Relaxed structures from a DFT study of interstitial As in HfSiO4 (I41/amd)

They can include metastable forms and reference structures, such as a clean host or a free molecule. Learned potentials proposed many of the starting structures, and made any amorphous part.

A periodic cell (AsHf16O64Si16, charge -4, atomic moments summing to 0.6 μB), relaxed in r2SCAN with forces of up to 0.26 eV/Å left:
97
Lattice="6.5812 -6.5812 5.9708 6.5812 6.5812 5.9708 -6.5812 -6.5812 5.9708" pbc="T T T"
O -1.219 -1.673 2.639
O 1.212 -1.721 2.649
Si -0.01 -1.684 3.728
Hf 3.286 1.652 3.745
O 3.373 -2.906 4.079
O 3.224 -0.487 4.174
O -0.03 -2.868 4.822
O -0.006 -0.455 4.775
Hf -0.009 -4.93 5.236
Si 3.269 -1.741 5.222
O 2.212 1.999 5.444
O 2.082 -4.976 5.636
O 4.551 1.599 5.566
O -4.52 -5.006 5.695
O -2.061 -5.02 5.681
O 4.503 -4.972 5.661
O 2.066 -2.112 6.213
O 4.492 -1.668 6.297
Si -3.286 -5.001 6.727
Si 3.288 -4.969 6.73
Hf 6.557 -1.674 6.744
Hf -0.002 -1.601 6.715
Si 3.342 1.52 6.709
Hf 6.579 4.888 6.71
O 0.04 -6.216 7.147
O 6.58 -6.221 7.121
O -0.039 -3.781 7.101
O 6.589 -3.764 7.14
O 6.54 2.813 7.146
O 6.685 0.386 7.152
As 1.643 0.245 7.431
O -3.28 -6.222 7.805
O 3.257 -6.214 7.779
O -3.289 -3.765 7.79
O 3.337 -3.778 7.826
O 3.308 2.845 7.759
O 4.167 0.56 7.905
Hf -3.284 -8.274 8.216
Hf 3.285 -8.294 8.212
Si 0.011 -4.973 8.197
Si 6.586 -5.001 8.203
Hf 3.286 -1.592 8.209
Si 6.538 1.6 8.241
O 1.214 -8.264 8.647
O -1.214 -8.233 8.629
O -1.198 -1.671 8.626
O 5.406 -1.72 8.623
O 7.833 -1.708 8.648
O 1.23 -2.092 8.71
O 5.357 -5.022 9.242
O 7.819 -5.011 9.238
O -1.204 -4.975 9.266
O 1.217 -4.975 9.291
O 7.811 1.619 9.282
O 5.45 1.811 9.434
Hf 3.271 1.589 9.595
Si -0.011 -8.254 9.718
Hf 3.313 -4.925 9.689
Si 0.024 -1.74 9.702
Si 6.603 -1.693 9.713
Hf 9.873 1.606 9.69
O 9.992 -2.819 10.037
O 3.292 -9.467 10.094
O 3.29 -7.033 10.131
O 3.324 -2.864 10.102
O 3.284 -0.453 10.145
O 9.868 -0.439 10.123
O 0.009 -7.023 10.777
O -0.077 -2.906 10.845
O 6.582 -2.887 10.803
O 0.065 -0.49 10.754
O 6.587 -0.455 10.768
O -0.105 -9.407 10.854
Hf 0.014 -11.517 11.184
Si 3.269 -8.271 11.183
Hf 0.014 -4.975 11.209
Si 3.301 -1.682 11.196
Si 9.887 -1.672 11.178
Hf 6.617 -4.997 11.313
O 4.438 -4.765 11.461
O 2.076 -4.96 11.617
O 2.042 -8.287 12.25
O 4.465 -8.308 12.273
O 2.082 -1.721 12.278
O 4.512 -1.667 12.284
O 8.662 -1.683 12.25
O 11.088 -1.655 12.271
Si 3.353 -4.982 12.657
Hf 6.589 -1.719 12.686
O 5.696 -6.025 13.003
O 6.566 -3.736 13.148
O 3.191 -6.195 13.746
O 3.347 -3.769 13.752
Hf 3.318 -8.252 14.156
Si 6.545 -5.072 14.188
O 5.336 -4.982 15.335
O 7.683 -4.619 15.454

A periodic cell (AsHf16O64Si16, charge +3), relaxed in r2SCAN with forces of up to 0.30 eV/Å left:
97
Lattice="6.5812 -6.5812 5.9708 6.5812 6.5812 5.9708 -6.5812 -6.5812 5.9708" pbc="T T T"
O 1.177 -1.637 2.614
O -1.244 -1.97 2.654
Si -0.01 -1.734 3.725
Hf 3.379 1.541 3.85
O 3.226 -2.881 4.122
O 3.278 -0.469 4.149
O 0.056 -2.902 4.84
O -0.013 -0.472 4.801
Hf 0.016 -4.953 5.227
Si 3.246 -1.692 5.214
O -4.518 -5.078 5.599
O 4.523 -4.818 5.612
O 2.085 1.603 5.646
O 2.096 -5.038 5.666
O -2.07 -4.883 5.674
O 4.522 1.586 5.666
O 4.472 -1.7 6.276
O 2.061 -1.648 6.306
Hf 6.488 -1.578 6.561
Hf 6.6 4.817 6.635
Si -3.317 -5.038 6.664
Si 3.331 -4.899 6.703
Hf 0.021 -1.667 6.694
Si 3.286 1.595 6.737
O 6.468 -6.159 6.948
O 6.789 -3.634 7.023
O -0.024 -6.167 7.108
O 0.018 -3.731 7.129
O 6.607 2.79 7.088
O 6.625 0.381 7.153
O -3.686 -3.713 7.696
O -3.257 -6.127 7.845
O 3.628 -6.145 7.785
O 3.187 -3.732 7.81
O 3.299 0.39 7.804
O 3.264 2.813 7.803
Hf 3.268 -8.339 8.2
Hf -3.309 -8.246 8.193
Si -0.008 -4.953 8.187
Si 7.855 -3.663 8.194
Hf 3.271 -1.654 8.21
Si 6.588 1.615 8.221
As 5.67 -6.065 8.487
O -1.237 -8.236 8.588
O 1.213 -8.193 8.59
O -1.196 -1.694 8.591
O 1.225 -1.65 8.596
O 5.385 -1.642 8.568
O 7.807 -2.053 8.713
O 1.202 -5.011 9.273
O -1.23 -4.899 9.266
O 7.843 -4.802 9.317
O 5.28 -4.569 9.288
O 5.367 1.628 9.292
O 7.808 1.633 9.296
Si -0.018 -8.229 9.646
Si 0.026 -1.671 9.673
Si 6.48 -1.688 9.74
Hf 3.289 1.628 9.692
Hf 9.872 1.655 9.707
Hf 3.201 -4.858 9.771
O 3.193 -9.453 10.137
O 3.337 -7.002 10.081
O 9.924 -2.906 10.067
O 3.247 -2.837 10.128
O 9.882 -0.466 10.087
O 3.332 -0.424 10.102
O -0.01 -9.434 10.723
O -0.06 -7.004 10.732
O 0.036 -2.902 10.744
O -0.014 -0.466 10.737
O 6.625 -0.44 10.73
O 6.51 -2.868 10.842
Hf -0.001 -11.533 11.138
Si 3.258 -8.208 11.187
Hf 0.016 -4.951 11.193
Si 9.887 -1.695 11.17
Si 3.29 -1.616 11.195
Hf 6.57 -4.92 11.259
O 2.068 -4.937 11.614
O 4.498 -4.944 11.617
O 4.484 -8.263 12.276
O 2.054 -8.123 12.296
O 8.673 -1.668 12.261
O 11.099 -1.716 12.254
O 2.074 -1.616 12.27
O 4.504 -1.619 12.268
Si 3.288 -4.917 12.693
Hf 6.574 -1.65 12.688
O 6.561 -6.167 13.084
O 6.595 -3.737 13.105
O 3.282 -6.132 13.777
O 3.282 -3.708 13.761
Hf 3.424 -8.1 14.16
Si 6.577 -4.963 14.176
O 5.352 -4.965 15.243
O 7.795 -4.963 15.245

A periodic cell (AsHf42O168Si42, charge +3), relaxed in r2SCAN:
253
Lattice="-13.1625 0 5.9708 -6.5812 -13.1625 0 3.2906 3.2906 14.927" pbc="T T T"
O -4.528 -8.137 0.387
Si -3.295 -4.925 0.728
O -6.7 -12.716 0.985
O -6.374 -10.193 1.067
O -9.529 -12.685 1.819
O -3.283 -6.134 1.832
O -3.322 -3.732 1.829
Si -5.306 -10.22 2.238
Si -6.57 -4.918 2.236
Hf -3.304 -1.726 2.235
As -7.507 -12.639 2.526
O -7.785 -8.196 2.606
O -1.223 -1.956 2.666
O -5.349 -1.612 2.658
O -5.357 -8.621 2.772
O -11.958 -11.547 3.315
O -7.886 -11.134 3.323
O -7.787 -4.924 3.31
O -5.351 -4.929 3.31
O -5.316 -11.356 3.366
Hf -9.867 -4.916 3.723
Si -6.576 -1.632 3.733
Hf -9.968 -11.405 3.817
Si -6.694 -8.252 3.785
Hf -3.289 -4.911 3.761
O -9.854 -6.984 4.134
O -3.304 -7.039 4.117
O -9.86 -2.855 4.142
O -3.329 -2.843 4.149
O -3.232 -0.396 4.111
O -9.902 -9.389 4.169
O -13.153 -9.46 4.815
O -13.175 -7.04 4.821
O -6.534 -6.997 4.76
O -6.564 -2.851 4.807
O 0.011 -0.453 4.809
O -6.589 -0.417 4.816
O -6.667 -9.436 4.884
Hf -13.187 -11.524 5.249
Si -9.863 -8.169 5.243
Hf -13.153 -4.98 5.208
Hf -6.582 -4.916 5.213
Si -9.846 -1.638 5.212
Si -3.279 -1.608 5.216
Hf -6.585 -11.491 5.311
O -17.695 -11.651 5.6
O -11.082 -4.955 5.629
O -8.649 -4.932 5.631
O -4.504 -4.939 5.625
O -2.082 -4.937 5.624
O -15.246 -11.464 5.697
O -11.097 -11.49 5.66
O -8.665 -11.51 5.655
O -15.258 -8.264 6.331
O -4.507 -8.27 6.27
O -11.077 -8.198 6.314
O -8.641 -8.187 6.309
O -11.069 -1.63 6.291
O -8.647 -1.631 6.311
O -4.5 -1.595 6.289
O -2.063 -1.642 6.292
Hf -13.127 -1.762 6.635
Si -16.499 -11.629 6.673
Si -9.873 -11.509 6.747
Hf -13.12 -8.242 6.704
Hf -6.568 -8.211 6.749
Si -9.867 -4.945 6.71
Si -3.293 -4.937 6.713
Hf -6.568 -1.644 6.721
O -13.154 -10.299 7.143
O -6.566 -10.314 7.146
O -13.178 -6.193 7.135
O -6.581 -6.147 7.106
O -13.122 -3.782 7.093
O -6.585 -3.715 7.116
O -6.587 0.436 7.137
O 0 0.431 7.127
O -16.856 -10.297 7.7
O -9.865 -10.288 7.808
O -9.867 -6.153 7.8
O -3.295 -6.161 7.778
O -9.88 -3.722 7.783
O -3.298 -3.715 7.784
O -3.293 0.435 7.808
O -9.857 0.448 7.855
Si -13.146 -11.516 8.22
Hf -9.849 -8.22 8.23
Hf -3.278 -8.232 8.2
Hf -16.309 -8.097 8.211
Si -13.164 -4.972 8.21
Si -6.589 -4.933 8.194
Hf -9.862 -1.687 8.209
Hf -3.287 -1.641 8.209
Si 0.011 1.63 8.232
O -14.343 -8.245 8.622
O -11.923 -8.241 8.623
O -7.778 -8.231 8.622
O -5.357 -8.228 8.611
O -11.964 -1.633 8.592
O -7.804 -1.643 8.627
O -5.368 -1.64 8.612
O -1.216 -1.645 8.623
O -14.392 -11.483 9.273
O -11.942 -11.523 9.306
O -14.39 -4.952 9.279
O -11.949 -4.957 9.287
O -7.806 -4.936 9.275
O -5.374 -4.938 9.266
O -1.208 1.638 9.299
O 1.23 1.632 9.297
Si -13.118 -8.245 9.714
Si -6.564 -8.232 9.706
Hf -9.877 -4.96 9.703
Hf -3.304 -4.932 9.675
Si -13.151 -1.723 9.709
Si -6.579 -1.641 9.699
Si -0.003 -1.648 9.709
Hf -3.27 1.647 9.715
Hf -16.356 -11.627 9.848
O -16.382 -9.479 10.071
O -9.854 -9.446 10.128
O -9.859 -7.022 10.121
O -3.298 -7.008 10.095
O -9.892 -2.885 10.106
O -3.297 -2.855 10.104
O -9.881 -0.474 10.145
O -3.284 -0.421 10.112
O -13.146 -9.461 10.784
O -6.569 -9.446 10.784
O -13.156 -7.027 10.78
O -6.576 -7.013 10.778
O -13.105 -2.894 10.817
O -6.579 -2.857 10.774
O -6.591 -0.418 10.773
O 0.002 -0.433 10.792
Si -16.44 -8.269 11.177
Si -9.861 -8.233 11.209
Si -3.299 -8.226 11.166
Hf -13.155 -4.96 11.205
Hf -6.6 -4.932 11.17
Si -9.877 -1.702 11.22
Si -3.291 -1.64 11.185
Hf -6.527 1.64 11.222
Hf 0.018 1.641 11.2
O -15.217 -11.564 11.642
O -17.649 -11.546 11.639
O -11.093 -4.962 11.609
O -8.668 -4.936 11.599
O -4.531 -4.924 11.569
O -2.087 -4.913 11.584
O -4.482 1.65 11.617
O -2.051 1.659 11.616
O -15.231 -8.244 12.258
O -11.082 -8.233 12.282
O -8.649 -8.228 12.295
O -4.508 -8.231 12.258
O -11.088 -1.667 12.295
O -8.653 -1.674 12.278
O -4.506 -1.621 12.267
O -2.079 -1.639 12.273
Si -3.316 -4.915 12.63
Hf -13.155 -8.232 12.694
Hf -6.585 -8.218 12.671
Si -9.878 -4.949 12.688
Hf -13.155 -1.67 12.711
Hf -6.582 -1.648 12.681
Hf 0.002 -1.645 12.68
Si -9.857 1.622 12.732
Si -3.262 1.665 12.693
O -13.146 -10.308 13.1
O -6.537 -10.286 13.113
O -13.17 -6.163 13.097
O -6.635 -6.15 13.086
O -13.173 -3.734 13.108
O -6.598 -3.715 13.085
O -6.555 0.426 13.102
O 0 0.433 13.111
O -3.318 -6.119 13.719
O -3.336 -3.694 13.722
O -16.437 -10.309 13.774
O -9.856 -10.292 13.781
O -9.868 -6.162 13.773
O -9.887 -3.733 13.768
O -9.86 0.408 13.794
O -3.266 0.449 13.773
Hf -3.305 -8.227 14.115
Hf -9.872 -8.224 14.195
Si -13.176 -4.95 14.183
Si -6.644 -4.931 14.153
Hf -9.87 -1.665 14.197
Hf -3.289 -1.596 14.155
Si -6.568 1.641 14.183
Si 0.021 1.655 14.183
O -7.784 -8.289 14.638
O -14.377 -8.227 14.585
O -11.943 -8.223 14.594
O -5.345 -8.078 14.578
O -11.949 -1.649 14.601
O -7.79 -1.644 14.588
O -5.348 -1.65 14.594
O -1.221 -1.647 14.588
O -5.417 -4.941 15.231
O -14.391 -4.947 15.258
O -11.963 -4.949 15.266
O -7.829 -4.918 15.262
O -7.784 1.641 15.257
O -5.351 1.647 15.262
O 1.239 1.609 15.266
O -1.184 1.687 15.287
Hf -3.398 -4.836 15.512
Si -13.164 -8.222 15.666
Si -6.545 -8.147 15.66
Hf -9.903 -4.942 15.669
Si -6.574 -1.635 15.664
Hf -9.857 1.63 15.68
Hf -3.29 1.662 15.675
O -16.451 -9.45 16.074
O -9.894 -9.441 16.101
O -9.88 -7.01 16.099
O -9.881 -2.876 16.087
O -3.253 -2.868 16.101
O -9.863 -0.445 16.095
O -3.275 -0.42 16.077
O -13.161 -9.436 16.749
O -6.576 -2.855 16.741
O -13.169 -7.012 16.759
O -6.678 -6.983 16.773
O -13.169 -2.865 16.759
O -6.572 -0.426 16.75
Si -9.901 -8.224 17.173
Hf -13.181 -4.932 17.165
Hf -6.629 -4.898 17.163
Si -9.872 -1.661 17.168
Hf -6.567 1.646 17.153
O -11.112 -4.959 17.591
O -8.673 -4.929 17.584
O -11.075 1.616 17.567
O -8.634 1.63 17.563
O -4.492 1.643 17.574
O -15.248 -8.216 18.223
O -8.651 -1.671 18.244
O -11.1 -8.215 18.274
O -11.085 -1.665 18.253
Hf -13.181 -8.226 18.625
Si -9.854 1.626 18.63
Si -9.892 -4.955 18.657
O -13.229 -6.165 19.112
O -13.168 -3.723 19.086
O -6.543 2.871 19.063
O -9.842 0.405 19.718
O -9.862 2.84 19.698
Si -13.201 -4.931 20.17
O -11.941 -1.645 20.572

A periodic cell (AsHf16O64Si16, charge +4, atomic moments summing to 0.9 μB), relaxed in r2SCAN with forces of up to 0.17 eV/Å left:
97
Lattice="6.5812 -6.5812 5.9708 6.5812 6.5812 5.9708 -6.5812 -6.5812 5.9708" pbc="T T T"
O 1.204 -1.694 2.601
O -1.226 -1.718 2.658
Si 0.064 -1.714 3.739
Hf 3.365 1.546 3.847
O 3.239 -2.888 4.131
O 3.275 -0.472 4.149
O 0.008 -0.406 4.714
O 0.029 -2.883 4.832
Hf 0.013 -4.957 5.231
Si 3.249 -1.692 5.215
O -4.526 -5.094 5.604
O 4.544 -4.811 5.622
O 2.097 -5.036 5.672
O -2.075 -4.884 5.671
O 2.087 1.61 5.658
O 4.518 1.575 5.665
O 4.472 -1.702 6.282
O 2.051 -1.649 6.297
Hf 6.497 -1.59 6.572
Hf 6.625 4.798 6.613
Si -3.318 -5.041 6.667
Si 3.334 -4.865 6.685
Hf 0.019 -1.671 6.71
Si 3.291 1.588 6.74
O 6.448 -6.226 7.028
O 6.785 -3.66 7.03
O -0.026 -6.166 7.105
O 0.016 -3.729 7.132
O 6.561 2.8 7.111
O 6.625 0.383 7.153
O 3.693 -6.154 7.749
O -3.69 -3.712 7.682
O -3.261 -6.129 7.845
O 3.191 -3.744 7.828
O 3.3 0.389 7.81
O 3.294 2.808 7.812
Hf 3.204 -8.372 8.183
Hf -3.292 -8.243 8.197
Si -0.019 -4.955 8.188
Si 7.863 -3.665 8.194
Hf 3.279 -1.651 8.206
Si 6.586 1.609 8.228
As 5.478 -6.143 8.421
O -1.233 -8.24 8.588
O 1.202 -8.191 8.587
O -1.187 -1.682 8.59
O 1.229 -1.648 8.6
O 5.385 -1.65 8.566
O 7.806 -2.055 8.705
O 1.194 -5.022 9.277
O -1.235 -4.903 9.269
O 7.852 -4.776 9.333
O 5.265 -4.685 9.298
O 5.369 1.636 9.303
O 7.808 1.639 9.299
Si -0.025 -8.231 9.652
Si 0.03 -1.665 9.677
Si 6.485 -1.687 9.734
Hf 3.294 1.619 9.703
Hf 9.876 1.653 9.709
Hf 3.157 -4.842 9.813
O 3.219 -9.44 10.119
O 3.312 -6.99 10.065
O 9.937 -2.904 10.064
O 3.27 -2.835 10.132
O 9.892 -0.464 10.093
O 3.339 -0.427 10.098
O -0.002 -9.439 10.723
O -0.064 -7.011 10.74
O 0.047 -2.905 10.74
O 6.63 -0.441 10.727
O 6.48 -2.875 10.825
O -0.005 -0.466 10.757
Hf 0.008 -11.524 11.129
Si 3.263 -8.195 11.18
Hf -0.01 -4.961 11.194
Hf 6.586 -4.919 11.244
Si 9.898 -1.7 11.169
Si 3.304 -1.611 11.196
O 2.053 -4.912 11.636
O 4.489 -4.943 11.618
O 4.493 -8.235 12.268
O 2.059 -8.124 12.286
O 8.674 -1.679 12.26
O 11.101 -1.736 12.265
O 2.083 -1.622 12.261
O 4.509 -1.613 12.274
Si 3.292 -4.914 12.704
Hf 6.564 -1.651 12.677
O 6.568 -6.169 13.071
O 6.597 -3.736 13.1
O 3.277 -6.131 13.784
O 3.295 -3.71 13.773
Hf 3.422 -8.106 14.164
Si 6.582 -4.964 14.168
O 5.363 -4.973 15.244
O 7.8 -4.958 15.243

A periodic cell (AsHf42O168Si42, charge +4, atomic moments summing to 0.9 μB), relaxed in r2SCAN:
253
Lattice="-13.1625 0 5.9708 -6.5812 -13.1625 0 3.2906 3.2906 14.927" pbc="T T T"
O -4.535 -8.146 0.387
Si -3.292 -4.942 0.726
O -6.714 -12.789 1.059
O -6.394 -10.219 1.074
O -9.466 -12.699 1.781
O -3.284 -6.139 1.837
O -3.3 -3.741 1.83
Si -5.313 -10.23 2.238
Si -6.573 -4.917 2.237
Hf -3.378 -1.765 2.221
As -7.692 -12.706 2.456
O -7.794 -8.204 2.603
O -1.204 -1.693 2.666
O -5.369 -1.615 2.656
O -5.367 -8.625 2.761
O -11.966 -11.553 3.315
O -7.899 -11.245 3.347
O -7.789 -4.923 3.313
O -5.348 -4.919 3.307
O -5.314 -11.343 3.381
Hf -9.87 -4.909 3.723
Si -6.597 -1.631 3.736
Si -6.698 -8.249 3.779
Hf -3.291 -4.926 3.772
Hf -10.015 -11.38 3.873
O -9.862 -6.978 4.134
O -3.308 -7.042 4.116
O -9.857 -2.853 4.137
O -3.296 -2.831 4.127
O -3.254 -0.383 4.089
O -9.891 -9.381 4.179
O 0.031 -0.386 4.723
O -13.156 -9.465 4.817
O -13.179 -7.041 4.821
O -6.532 -6.999 4.757
O -6.569 -2.85 4.806
O -6.595 -0.415 4.814
O -6.697 -9.443 4.865
Hf -13.156 -4.989 5.204
Hf -6.586 -4.915 5.214
Si -9.832 -1.637 5.207
Si -3.27 -1.596 5.204
Hf -13.209 -11.525 5.258
Hf -6.572 -11.486 5.303
Si -9.865 -8.155 5.25
O -17.713 -11.671 5.612
O -11.091 -4.944 5.636
O -8.655 -4.935 5.63
O -4.504 -4.933 5.62
O -2.081 -4.937 5.622
O -15.263 -11.468 5.694
O -11.11 -11.478 5.68
O -8.675 -11.507 5.661
O -15.262 -8.267 6.332
O -4.515 -8.28 6.263
O -11.082 -8.196 6.315
O -8.642 -8.175 6.313
O -11.057 -1.633 6.282
O -8.637 -1.633 6.309
O -4.489 -1.597 6.277
O -2.048 -1.615 6.272
Hf -13.094 -1.781 6.601
Si -16.51 -11.637 6.678
Hf -13.123 -8.242 6.705
Si -9.87 -4.945 6.711
Si -3.294 -4.934 6.711
Hf -6.558 -1.648 6.719
Si -9.873 -11.505 6.762
Hf -6.573 -8.212 6.752
O -13.169 -10.301 7.143
O -6.565 -10.316 7.142
O -13.175 -6.186 7.132
O -6.58 -6.148 7.104
O -13.161 -3.761 7.121
O -6.582 -3.716 7.114
O -6.592 0.434 7.135
O 0 0.427 7.116
O -16.865 -10.301 7.693
O -9.865 -10.285 7.819
O -9.871 -6.152 7.801
O -3.3 -6.158 7.775
O -9.873 -3.723 7.784
O -3.292 -3.71 7.778
O -3.296 0.433 7.812
O -9.858 0.439 7.857
Si -13.151 -11.519 8.222
Hf -9.852 -8.217 8.235
Hf -3.282 -8.229 8.198
Hf -16.311 -8.108 8.209
Si -13.165 -4.975 8.213
Si -6.588 -4.935 8.193
Hf -9.832 -1.694 8.207
Hf -3.286 -1.641 8.211
Si 0.009 1.626 8.226
O -14.344 -8.241 8.62
O -11.926 -8.242 8.623
O -7.78 -8.234 8.622
O -5.358 -8.229 8.61
O -11.935 -1.674 8.579
O -7.79 -1.648 8.625
O -5.359 -1.641 8.609
O -1.213 -1.648 8.619
O -14.394 -11.488 9.276
O -11.945 -11.525 9.304
O -11.952 -4.955 9.29
O -14.39 -4.942 9.283
O -7.804 -4.94 9.275
O -5.373 -4.938 9.265
O -1.21 1.631 9.295
O 1.226 1.625 9.294
Si -13.121 -8.246 9.714
Si -6.566 -8.234 9.703
Hf -9.873 -4.961 9.702
Hf -3.306 -4.93 9.675
Si -13.073 -1.698 9.723
Si -0.002 -1.65 9.711
Si -6.568 -1.644 9.7
Hf -3.275 1.647 9.72
Hf -16.36 -11.628 9.849
O -16.381 -9.478 10.064
O -9.854 -9.446 10.133
O -9.86 -7.022 10.124
O -3.301 -7.006 10.095
O -9.88 -2.889 10.108
O -3.296 -2.854 10.104
O -9.878 -0.478 10.142
O -3.28 -0.423 10.114
O -13.148 -9.461 10.784
O -6.571 -9.448 10.784
O -13.159 -7.024 10.778
O -6.577 -7.017 10.779
O -13.131 -2.876 10.801
O -6.574 -2.859 10.775
O -6.586 -0.422 10.774
O 0.001 -0.435 10.792
Si -16.444 -8.273 11.176
Si -9.864 -8.233 11.212
Si -3.303 -8.223 11.165
Hf -13.155 -4.966 11.206
Hf -6.602 -4.932 11.169
Si -9.874 -1.704 11.219
Si -3.29 -1.641 11.188
Hf -6.53 1.638 11.22
Hf 0.012 1.638 11.198
O -15.22 -11.566 11.642
O -17.648 -11.544 11.642
O -11.096 -4.956 11.608
O -8.669 -4.94 11.6
O -4.535 -4.926 11.572
O -2.09 -4.911 11.586
O 2.081 1.627 11.6
O -4.484 1.65 11.617
O -2.053 1.662 11.619
O -15.236 -8.243 12.257
O -11.086 -8.23 12.284
O -8.652 -8.229 12.3
O -4.509 -8.229 12.263
O -11.102 -1.665 12.279
O -8.658 -1.675 12.285
O -4.506 -1.623 12.27
O -2.079 -1.64 12.278
Si -3.319 -4.914 12.631
Hf -13.16 -8.234 12.691
Hf -6.591 -8.222 12.658
Si -9.88 -4.948 12.688
Hf -13.159 -1.673 12.73
Hf -6.582 -1.649 12.682
Hf -0.002 -1.649 12.681
Si -9.856 1.622 12.735
Si -3.267 1.665 12.693
O -13.153 -10.307 13.099
O -6.532 -10.284 13.125
O -13.172 -6.16 13.094
O -6.64 -6.157 13.091
O -13.175 -3.731 13.104
O -6.604 -3.718 13.085
O -6.561 0.424 13.1
O -0.004 0.432 13.112
O -3.316 -6.121 13.721
O -3.342 -3.697 13.728
O -16.438 -10.309 13.777
O -9.863 -10.292 13.783
O -9.872 -6.161 13.774
O -9.89 -3.732 13.767
O -9.864 0.406 13.794
O -3.272 0.45 13.773
Hf -3.3 -8.212 14.105
Hf -9.886 -8.222 14.193
Si -13.178 -4.949 14.181
Si -6.648 -4.932 14.154
Hf -9.866 -1.666 14.201
Hf -3.294 -1.597 14.155
Si -6.579 1.64 14.179
Si 0.025 1.65 14.185
O -7.784 -8.291 14.648
O -14.381 -8.224 14.582
O -11.95 -8.222 14.596
O -5.329 -8.068 14.589
O -11.951 -1.652 14.599
O -7.792 -1.644 14.59
O -5.351 -1.647 14.595
O -1.222 -1.648 14.595
O -5.421 -4.948 15.233
O -14.395 -4.944 15.255
O -11.966 -4.945 15.264
O -7.831 -4.923 15.266
O -7.792 1.641 15.256
O -5.363 1.648 15.259
O 1.236 1.589 15.279
O -1.19 1.688 15.289
Hf -3.399 -4.837 15.519
Si -6.543 -8.108 15.644
Si -13.172 -8.22 15.667
Hf -9.909 -4.939 15.67
Si -6.577 -1.632 15.664
Hf -9.863 1.632 15.679
Hf -3.317 1.66 15.664
O -16.455 -9.447 16.076
O -9.901 -9.444 16.102
O -9.887 -7.011 16.099
O -9.883 -2.875 16.087
O -3.258 -2.869 16.105
O -9.867 -0.442 16.098
O -3.279 -0.418 16.077
O -13.172 -9.435 16.749
O -6.579 -2.853 16.742
O -13.177 -7.01 16.759
O -6.672 -6.996 16.798
O -13.171 -2.866 16.761
O -6.579 -0.423 16.75
Si -9.913 -8.225 17.173
Hf -13.184 -4.932 17.164
Hf -6.637 -4.883 17.161
Si -9.873 -1.661 17.168
Hf -6.577 1.648 17.151
O -11.115 -4.959 17.592
O -8.674 -4.934 17.589
O -8.64 1.644 17.567
O -4.504 1.645 17.57
O -15.256 -8.211 18.229
O -8.654 -1.674 18.247
O -11.108 -8.213 18.275
O -11.086 -1.667 18.255
Hf -13.185 -8.226 18.619
Si -9.86 1.637 18.629
Si -9.896 -4.959 18.659
O -13.236 -6.17 19.114
O -13.173 -3.726 19.087
O -6.539 2.873 19.062
O -9.84 0.405 19.709
O -9.868 2.845 19.715
Si -13.206 -4.935 20.171
O -11.94 -1.655 20.57

A periodic cell (AsHf16O64Si16, charge +3), relaxed in r2SCAN with forces of up to 0.11 eV/Å left:
97
Lattice="6.5812 -6.5812 5.9708 6.5812 6.5812 5.9708 -6.5812 -6.5812 5.9708" pbc="T T T"
O -1.229 -1.641 2.65
O 1.183 -1.59 2.682
Si -0.045 -1.599 3.742
Hf 3.288 1.661 3.793
O 3.23 -2.867 4.196
O 3.28 -0.436 4.205
O -0.015 -2.822 4.806
O -0.065 -0.41 4.836
Hf 0.084 -4.836 5.105
Si 3.272 -1.642 5.281
O -4.595 -5.302 5.646
O -2.03 -5.078 5.608
O 2.057 -4.972 5.661
O 4.491 -4.86 5.653
O 2.062 1.673 5.658
O 4.505 1.674 5.654
O 4.503 -1.677 6.338
O 2.054 -1.635 6.339
Si -2.008 -6.216 6.731
Si 3.28 -4.918 6.739
Hf -0.018 -1.629 6.734
Hf 6.557 -1.535 6.73
Si 3.287 1.673 6.723
Hf 6.565 4.948 6.718
O 6.476 -6.139 7.117
O 0.032 -3.746 7.082
O 6.924 -3.728 7.144
O 6.553 0.477 7.122
O 6.591 2.902 7.123
O -0.394 -6.159 7.239
O 3.307 -6.139 7.798
O 3.266 -3.705 7.819
O 3.304 0.448 7.796
O 3.27 2.878 7.816
O -3.077 -6.233 7.902
O -3.414 -3.723 7.979
Hf 3.313 -8.201 8.235
Si 6.619 -4.973 8.224
Hf 3.285 -1.641 8.21
Si 6.576 1.696 8.188
Si -0.023 -4.832 8.265
Hf -3.381 -8.288 8.365
O -1.237 -8.333 8.599
O 1.193 -8.192 8.623
O -1.218 -1.675 8.627
O 1.212 -1.672 8.628
O 5.383 -1.622 8.639
O 7.81 -1.576 8.642
O 7.812 -5.058 9.314
O 1.223 -4.989 9.257
O -1.227 -4.792 9.329
O 5.385 -4.836 9.261
O 5.373 1.691 9.277
O 7.811 1.706 9.259
Hf 3.282 1.63 9.64
Si -0.036 -8.247 9.71
Hf 3.309 -4.921 9.7
Si 0 -1.674 9.701
Si 6.599 -1.597 9.727
Hf 9.883 1.662 9.705
O 3.28 -9.398 10.123
O 3.349 -6.971 10.091
O 3.216 -0.422 10.056
O 3.337 -2.852 10.166
O 9.86 -2.827 10.161
O 9.909 -0.388 10.152
O 0.044 -9.449 10.819
O -0.098 -7 10.76
O 0.04 -2.865 10.796
O 6.594 -2.828 10.81
O -0.044 -0.452 10.768
O 6.638 -0.385 10.829
Hf -0.09 -11.592 11.13
Si 3.279 -8.14 11.206
Hf -0.001 -4.918 11.206
Hf 6.581 -4.947 11.186
Si 3.188 -1.603 11.156
Si 9.901 -1.62 11.222
O 2.076 -4.919 11.605
O 4.517 -4.925 11.605
O 4.52 -1.239 12.175
O 4.468 -8.235 12.317
O 2.042 -7.891 12.268
O 2.095 -1.648 12.328
O 8.68 -1.598 12.306
O 11.099 -1.638 12.301
As 2.374 -10.376 12.405
Si 3.296 -4.906 12.677
Hf 6.716 -1.771 12.707
O 6.573 -6.164 13.107
O 6.577 -3.744 13.092
O 3.334 -3.671 13.744
O 3.315 -6.081 13.811
Si 6.58 -4.958 14.178
Hf 3.307 -8.11 14.261
O 5.358 -4.936 15.255
O 7.79 -4.929 15.254
